DFT results

As measured, HoFeO3 (Pnma) has a size of the birefringence of 0.042 (orthorhombic perovskite, at 633 nm). HoFeO3 (Pnma) was studied in PBE+D3 (remark: of the electrons alone, at long wavelengths), where its optical index n equals 3.54 and its birefringence equals 0.251.
Measurements on SrHfO3 (Pnma) find a band gap of 6.1 eV (film, spectroscopic ellipsometry). Within HSE06 with spin-orbit coupling, SrHfO3 (Pnma) (on the r2SCAN structure) is found to have a calculated band gap Eg of 5.75 eV.
Within rev-vdW-DF2, La3CuO2S3 (Pnma) is found to have a ΔHf of -2.56 eV per atom.
As measured, MgO (Fm-3m) has a formation enthalpy of -601.5 kJ/mol, or -3.117 eV/atom (periclase, 298 K, assessed for consistency with phase equilibria). MgO (Fm-3m) was studied in r²SCAN0, where its ΔHf equals -3.02 eV per atom.
MgTe₂O₅ (Pbcn) was studied in revPBE+D3, where its electronic contribution to the dielectric constant equals 4.61.
BiAgCs₂Br₆ (Fm-3m) was studied in MS2, where its ΔHf equals -1.17 eV per atom.
When Ir (Fm-3m) is measured, a = 3.831 Å (fcc). Within r²SCAN, fcc Ir (Fm-3m) is found to have an a-axis lattice constant of 3.844 Å.
When BaCO3 (Pnma) is measured, the formation enthalpy is -1216 kJ/mol, or -2.521 eV/atom (298 K). Within vdW-DF-cx, witherite (BaCO3) (Pnma) is found to have a ΔHf of -2.38 eV per atom.
Experiment gives AlO2H (Pnma) a bulk modulus of 145.3 GPa (ultrasonics by Haussühl). Within revTPSS, diaspore (AlO₂H) is found to have a bulk elastic modulus of 151 GPa.
In experiments on SnAg2BaS4 (I222), a = 6.885, b = 7.122, c = 8.136 Å (single crystal, single-crystal X-ray diffraction, on the paper's own axes). SnAg₂BaS₄ (I222) was studied in HSE, where its a-axis lattice constant equals 6.852 Å, its b-axis length equals 7.318 Å and its unit-cell parameter c equals 8.218 Å.
As measured, LaAlO3 (R-3c) has a band gap of 5.6 eV (perovskite). Within r²SCAN+rVV10, rhombohedral LaAlO3 (R-3c) is found to have a calculated band gap Eg of 4.33 eV.
bismutocolumbite (NbBiO₄) was studied in BLYP, where its electronic contribution to the dielectric constant equals 5.66.
Within r²SCAN0, L12 IrMn₃ (Pm-3m) is found to have a magnetization M of 1.04 μ_B/atom.
YbTe (Fm-3m) was studied in rVV10, where its elastic stiffness constant C33 equals 106 GPa, its elastic stiffness constant C44 equals 18.9 GPa and its elastic stiffness constant C66 equals 18.9 GPa.
Within r²SCAN, corrected for spin-orbit coupling, cubic HgF₂ is found to have a calculated lowest direct bandgap of 1.07 eV.
Within rev-vdW-DF2, WB₄ (P6₃/mmc) is found to have an isotropic modulus of rigidity of 209 GPa, a Young's modulus of a randomly oriented polycrystal of 507 GPa, an effective isotropic Poisson ratio of 0.216, an elastic stiffness constant C11 of 557 GPa, an elastic stiffness constant C12 of 123 GPa and an elastic stiffness constant C13 of 105 GPa.
WAg₂O₄ (Pnn2) was studied in r²SCAN+D4 (remark: the highest of several in any direction), where its LO phonon frequency at Γ equals 897 cm^-1.
Experiment gives HfCs2F6 (P-3m1) a volume of 19.65 Å³/atom (diffraction). Within r²SCAN0, HfCs₂F₆ (P-3m1) is found to have a mean atomic volume of 19.4 A^3/atom.
In the lab, VNdO4 (I41/amd) shows a highest zone-centre phonon of 871 cm⁻¹ (Raman). Within AM05, zircon-type VNdO₄ (remark: without LO-TO splitting) is found to have an ω_max(Γ) of 879 cm^-1.
In experiments on ZrCoSb (F-43m), the longitudinal speed of sound is 5.488 km/s (half-Heusler, ceramic), the transverse speed of sound is 3.144 km/s (half-Heusler, ceramic) and the Debye temperature is 376 K (polycrystal, 96% dense, from elastic constants, from pulse-echo sound velocities). Within vdW-DF3-opt2, half-Heusler ZrCoSb (F-43m) is found to have a P-wave velocity of 5.54 km s⁻¹, a vT of 3.14 km s⁻¹ and a Debye temperature TD of 392 K.
Experiment gives NiLu (Pnma) a formation enthalpy of -94.59 kJ/mol (powder, high-temperature direct synthesis calorimetry). Within optB86b-vdW, NiLu (Pnma) is found to have a ΔHf of -0.52 eV per atom.
As measured, Pt2Pr (Fd-3m) has a volume of 19.09 Å³/atom (diffraction). Pt₂Pr (Fd-3m) was studied in BEEF-vdW, where its mean atomic volume equals 20.4 A^3/atom.
Experimentally, Ti3GeC2 (P63/mmc) has a = 3.09, c = 17.764 Å (powder X-ray diffraction). Within revPBE, Ti₃GeC₂ (P6₃/mmc) is found to have an a-axis lattice constant of 3.111 Å and a unit-cell parameter c of 17.997 Å.
Within PBE0, Mn₃O₄ (I4₁/amd) (remark: the highest of several in any direction) is found to have a LO phonon frequency at Γ of 726 cm^-1.
As measured, RuO2 (P42/mnm) has a volume of 10.45 Å³/atom (diffraction). RuO₂ (Pa-3) was studied in HSE06+D3, where its mean atomic volume equals 9.3 A^3/atom.
When Sb2O3 (Fd-3m) is measured, a = 11.14 Å (senarmontite). cubic Sb₂O₃ was studied in r²SCAN, where its a-axis lattice constant equals 11.296 Å.
In the lab, NiPS3 (C2/m) shows a = 5.811, b = 10.089, c = 6.628 Å (monoclinic layered, on the paper's own axes). NiPS₃ (C2/m) was studied in rev-vdW-DF2, where its a-axis lattice constant equals 5.793 Å, its b-axis length equals 10.037 Å, its unit-cell parameter c equals 6.528 Å and its β equals 106.78 °.
Experimentally, V3Ge (Pm-3n) has a formation enthalpy of -141.2 kJ/mol (cubic, 298 K). A15 V₃Ge was studied in vdW-DF3-opt2, where its ΔHf equals -0.34 eV per atom.
In experiments on CeN (Fm-3m), a = 5.01 Å (NaCl type, structure type probable). rock salt CeN was studied in revTPSS, where its a-axis lattice constant equals 5.027 Å.
As measured, WMnO4 (P2/c) has an ordered moment of 4.5 μB (wolframite, monoclinic P2/c, for Mn, 9 K, neutron diffraction). hübnerite (WMnO₄) was studied in DFT-LDA, where its spin moment of manganese equals 3.63 μB.
Co3O4 (Fd-3m) was studied in PBE0, where its elastic stiffness constant C33 equals 328 GPa, its elastic stiffness constant C44 equals 123 GPa and its elastic stiffness constant C66 equals 123 GPa.
Measurements on InPS4 (I-4) find a = 5.623, c = 9.058 Å (diffraction). InPS₄ (I-4) was studied in BEEF-vdW, where its a-axis lattice constant equals 5.856 Å and its unit-cell parameter c equals 9.226 Å.